First-principles data

| crystal | symmetry | case | measured | functional | remark | volume [Å³/atom] |
|---|---|---|---|---|---|---|
| ZrPd2Zn | P63/mmc | - | - | PET-OMAD-S (machine-learned potential) | - | 17 |
| LiFeSeS | I212121 | - | - | r2SCAN | not the ground state; doubtful | 19 |
| Fe4HfSi3 | P4/mmm | (001) biaxial strain, ε = -1% | - | SCAN | - | 11 |
| Sb2Se2Te | R-3m | -2% uniaxial strain along [11-20] | unstrained Sb2Se2Te (R3m): volume = 28.79 Å³/atom (diffraction) | r²SCAN+D3(BJ) | - | 29 |
| Rh2PtNiAl4 | R-3m | - | - | r2SCAN | - | 13 |
| Cu2AlGaS2Se2 | C2 | - | - | MACE-MPA-0 (machine-learned potential) | - | 21 |
| Mo2AlRh | Cmmm | - | - | SCAN | - | 15 |
| Rb2CdCl4 | I4/mmm | - | - | PBEsol | - | 31 |
| Zn3Al5 | R-3m | - | - | PBEsol | - | 16 |
| Mo6RuAg | Pm-3 | - | - | HSE06 | - | 15 |
| Sr4PtAu | P-1 | - | - | r2SCAN | - | 41 |
| Hg7Se5Te2 | R-3m | - | - | r²SCAN+rVV10 | - | 24 |
| sodium hexafluorostannate (Na2SnF6) | P-31m | - | - | HSE06 | - | 14 |
| zinc orthovanadate (Zn3V2O8) | P-1 | at a pressure of 15 GPa | - | HSE06 | - | 10 |
| HfTaV4 | F-43m | - | - | HISS+SOC | - | 15 |
| L10 iron platinum | - | at a pressure of 6 GPa | FePt (P4/mmm) at ambient pressure: volume = 13.80 Å³/atom (diffraction) | OFR2 | - | 13 |
| CdGeAsSb | Cc | +2% biaxial strain in the (100) plane | - | LDA | - | 28 |
| BeCdGeS2O2 | C2 | - | - | PBEsol | - | 16 |
| scandium digermanide (ScGe2) | Cmcm | - | - | HSEsol | - | 18 |
| CuHfN2 | P3m1 | - | - | SCAN+rVV10 | - | 11 |
| AuGaSe2 | P-4m2 | - | - | SevenNet-l3i5 (machine-learned potential) | - | 26 |
| Au2In2TeSe3 | C2 | - | - | r2SCAN | - | 29 |
| CaLa2Ir | R3m | at a pressure of 2 GPa | - | PBEsol | - | 33 |
| half-Heusler TaIrGe | - | - | - | PET-OMat-S (machine-learned potential) | - | 18 |